In₅AlSb₃As₃ (P3m1)
functional: PBEsol
lowest optical phonon at the zone centre (negative if imaginary): 25.35 cm⁻¹

FeAsP (P2/m)
functional: SevenNet-l3i5 (machine-learned potential)
volume: 14.0 Å³/atom

ErNiAs (F-43m)
functional: LDA
density of states within about 0.2 eV of the Fermi level: 3.517 states/eV per atom
mean Fermi velocity: 0.437 10⁵ m/s
spin polarisation near the Fermi level: -94.59 %
largest spin moment on one atom: 2.619 μB

Al₃B₄N₆As (R3m)
functional: r2SCAN
reflectance at 589 nm: 9.317 %
refractive index at 589 nm: 1.867
extinction coefficient at 589 nm: 0.124
refractive index at 193 nm: 2.888
extinction coefficient at 193 nm: 0.858

BaSiO3 (P212121), +2.4% biaxial strain in the (001) plane
functional: r2SCAN
lattice constant a: 4.697 Å
lattice constant b: 5.752 Å
lattice constant c: 12.24 Å
density: 4.288 g/cm³
mean distance to the nearest neighbour: 1.818 Å
shortest distance from Ba to its first shell of neighbours: 2.606 Å
experiment: BaSiO3 (P212121): a = 4.585, b = 5.619, c = 12.45 Å (powder XRD, on the paper's own axes); unstrained BaSiO3 (P212121): density 4.4 g/cm³

B₇NAs₆ (I-4m2)
functional: r2SCAN
computed smallest direct gap: 0.530 eV

Y₂NOCl (P3m1)
functional: PBEsol
energy of formation: -2.60 eV/atom

Hf₄NbN₄ (I4/m)
functional: MACE-MPA-0 (machine-learned potential)
volume: 12.7 Å³/atom

Ba₂CdAs₂ (Ibam)
functional: MS0
mean electron mass: 0.62 m_e

BeCo₂Si (P4/mmm)
functional: RPA@PBEsol
remark: doubtful: it includes the strain energy of another functional's geometry
energy of formation: -0.38 eV/atom

Ir2Ni2Ge3Si (Pm), -1.5% biaxial strain in the (010) plane
functional: r2SCAN
volume: 14.2 Å³/atom

Ti₄AgAl₅ (P4/mmm)
functional: PBEsol
density of states within about 0.2 eV of the Fermi level: 0.746 states/eV per atom

Zr3Se2Te4 (P-3m1), -2.25% biaxial strain in the (0001) plane, other dimensions held
functional: HSE06+D3(BJ)
computed band gap: 0.00 eV

PtNi₅ (P-62m)
functional: SevenNet-0 (machine-learned potential)
energy of formation: -0.03 eV/atom

Pb₂CdS₃ (Immm)
functional: PET-OMat-S (machine-learned potential)
energy of formation: -0.52 eV/atom

UFe₄Si₄ (I4/m)
functional: PBEsol
remark: not the ground state
volume: 13.2 Å³/atom

AlInTe₃ (R3m)
functional: r2SCAN+D3(BJ)
remark: doubtful: two programs disagree under rev-vdW-DF2
computed band gap: 1.12 eV

magnesium pyrovanadate (C2/m)
functional: optB88-vdW
hole mass (harmonic mean over directions): 2.399 m_e

Ta₅VSi₄ (P4/m)
functional: PBEsol
energy of formation: -0.60 eV/atom

Cr₃Au₇ (C2/m)
functional: PBEsol
remark: not the ground state
density of states within about 0.2 eV of the Fermi level: 0.586 states/eV per atom
spin polarisation near the Fermi level: 36.95 %
largest spin moment on one atom: 3.730 μB

Hf2PdNi3Al2 (P3m1), -1.5% uniaxial strain along [11-20]
functional: r2SCAN
volume: 14.7 Å³/atom

CSe2 (Cmce), at 2 GPa
functional: HSE06+D3
density: 3.679 g/cm³
mean distance to the nearest neighbour: 1.686 Å
shortest distance from C to another atom: 1.686 Å

CoPt₂Ni₉ (P4/mmm)
functional: EAM (force field)
shear modulus (Hill average): 73.04 GPa
Young's modulus (Hill average): 195.3 GPa
elastic constant C11: 255.9 GPa
elastic constant C12: 173.2 GPa
elastic constant C13: 172.6 GPa
elastic constant C33: 248.0 GPa

Pb₄SnSe₃Te₂ (I4mm), under biaxial strain of +2% in the (001) plane
functional: TASK
computed smallest direct gap: 1.194 eV

β-silver aluminum oxide, uniaxial [010] strain of +1.5%, laterally clamped
functional: r2SCAN
median energy of the optical transitions: 8.299 eV
energy relative to the unstrained cell: 1.395 meV/atom
uniaxial stress, positive in tension: 2.707 GPa

chalcopyrite-type zinc tin antimonide, uniaxially strained by -1.5% along [100]
functional: vdW-DF-C09
energy relative to the unstrained cell: 0.763 meV/atom
uniaxial stress, positive in tension: -0.488 GPa

orthorhombic lead zirconium oxide, under biaxial strain of +2% in the (001) plane
functional: PBEsol
computed band gap: 2.61 eV

CdHgZn₂Te₄ (Pm), under biaxial strain of +2.4% in the (001) plane, other dimensions fixed
functional: HSE06
mean electron mass: 0.08 m_e

Pt₅Cu (P-6m2)
functional: r2SCAN
density of states within about 0.2 eV of the Fermi level: 1.171 states/eV per atom

SnGe (C2/m), -3.6% biaxial strain in the (010) plane
functional: LDA
remark: doubtful
mean Fermi velocity: 9.295 10⁵ m/s

La2FeRhGe4 (Amm2), +1.5% biaxial strain in the (010) plane, other dimensions held
functional: MACE-MPA-0 (machine-learned potential)
energy relative to the unstrained cell: 5.493 meV/atom
mean in-plane stress, positive in tension: 2.751 GPa

BiOF (R-3m)
functional: PBEsol
volume: 15.3 Å³/atom
experiment: BiOF (P4/nmm): volume 14.66 Å³/atom (diffraction)